* monoclinic Co4Ni4Si3Ge in Pm, -2% uniaxial strain along [010]: GFN1-xTB (tight binding) volume 11.3 Å^3/atom
* orthorhombic Ti2Co2GeSi in Pmn21: SevenNet-0 (machine-learned potential) compression modulus 175 GPa
* tetragonal CoAl2 in I4/mmm: SevenNet-0 (machine-learned potential) shear modulus (VRH average) 42.85 GPa, polycrystalline Young's modulus (Hill) 113.3 GPa, max. Γ phonon freq. (computed cell) 404.8 cm⁻¹, VRH Poisson's ratio 0.323, v_L (polycrystal) 6.216 km s⁻¹, transverse sound velocity v_t of the polycrystalline aggregate 3.180 km s⁻¹
* Hf3NbO8 in P2/m: r2SCAN formation enthalpy -3.58 eV/atom
* orthorhombic GeSi2O6 in C222: optB88-vdW electron effective mass m* 0.54 m_e
* trigonal TiTaSnSe6 in P3m1, at 4 GPa: PBE+D3(BJ) volume 20.8 Å^3/atom
* Fe2CoNi in P4/mmm, -1.5% biaxial strain in the (001) plane: PBE lattice parameter a 2.864 Å, c-axis length 5.593 Å, density 8.299 g/cm³, ⟨d_NN⟩ 2.457 Å, shortest bond length from Co to its first coordination sphere 2.454 Å, distance from Co to its farthest first-shell neighbor 2.864 Å
* tetragonal RuCo2NiSi8 in P4/mmm: MACE-MPA-0 (machine-learned potential) stiffness matrix element C44 81.22 GPa, VRH Poisson's ratio 0.382, v_L (polycrystal) 6.807 km s⁻¹, transverse sound velocity v_t of the polycrystalline aggregate 2.976 km s⁻¹, Debye temperature from elastic constants 419.5 K
* Co2MnGe in Fm-3m: SevenNet-l3i5 (machine-learned potential) formation enthalpy -0.28 eV/atom; vs observed: formation enthalpy -126.4 kJ/mol (powder, 298 K, high-temperature direct synthesis calorimetry)
* trigonal GaAlNAs in P3m1, -0.8% biaxial strain in the (0001) plane: PET-MAD-S 1.6 (machine-learned potential) strain energy 1.192 meV/atom, average of the two in-plane principal stresses (tension taken as positive) -1.459 GPa
* tetragonal Pb2HfTiO6 in P4/mmm: PBE m_h* (harmonic average over directions) 0.462 m_e
* cubic AlN in F-43m: B3PW91 calculated E_g (direct) 5.931 eV; vs observed: AlN (F-43m): smallest direct gap 5.93 eV (film, spectroscopic ellipsometry)
* tetragonal Ba3In2O6 in I4/mmm, +1.2% uniaxial strain along [001]: PBE calculated E_gap 0.84 eV; vs observed: unstrained Ba3In2O6 (tetragonal, I4/mmm): band gap 2.8 eV (powder)
* Rh in Fm-3m: CHGNet 0.3.0 (machine-learned potential) shear modulus (VRH average) 55.78 GPa, polycrystalline Young's modulus (Hill) 154.6 GPa, stiffness matrix element C11 272.2 GPa, stiffness matrix element C12 203.1 GPa, stiffness matrix element C44 76.93 GPa, VRH Poisson's ratio 0.386; vs observed: shear modulus 153 GPa, Young's modulus 378 GPa, C11 413 GPa (single crystal), C12 193.5 GPa (single crystal, 300 K), C44 184 GPa (single crystal), Poisson's ratio 0.27
* Ta in Im-3m: PBE compression modulus 203 GPa; vs observed: bulk modulus 193 GPa
* cubic Nb in Im-3m, at 3 GPa: PBEsol lattice parameter a 3.254 Å, density 8.959 g/cm³, ⟨d_NN⟩ 2.818 Å, shortest bond length from Nb to its first coordination sphere 2.818 Å, distance from Nb to its farthest first-shell neighbor 2.818 Å, (V − V_0)/V_0 -1.544 %; vs observed: Nb (bcc, Im-3m) at ambient pressure: a = 3.301 Å (293 K, hydrogen free), density 8.58 g/cm³ (293 K, X-ray diffraction)
* YScInN3 in P3m1: PBE (remark: doubtful) m_h* (harmonic average over directions) 0.424 m_e
* orthorhombic ZrNb3O8 in Pmmm: MACE-MPA-0 (machine-learned potential) (remark: without LO-TO splitting) ω_max(Γ) 561 cm⁻¹
* monoclinic ZrGeSi2O8 in C2: PBEsol volume 17.2 Å^3/atom
* tetragonal K3TaNb2O9 in P4/mmm: SevenNet-0 (machine-learned potential) volume 13.3 Å^3/atom
* tetragonal HfSi5N8 in I-4: GFN1-xTB (tight binding) (remark: doubtful: the cell is unstable against strain in DFT) compression modulus 189 GPa
* MoSiC2 in R3m, +2.4% biaxial strain in the (10-10) plane: PET-MAD-S 1.6 (machine-learned potential) strain energy 16.37 meV/atom, average of the two in-plane principal stresses (tension taken as positive) 9.555 GPa
* cubic Y2Zr2O7 in Fd-3m, -0.8% biaxial strain in the (001) plane: PBEsol strain energy 1.873 meV/atom, average of the two in-plane principal stresses (tension taken as positive) -2.831 GPa
* delta-NbN, at 2.5 GPa: PBE volume 10.7 Å^3/atom; vs observed: NbN (Fm-3m) at ambient pressure: volume 10.52 Å³/atom (diffraction)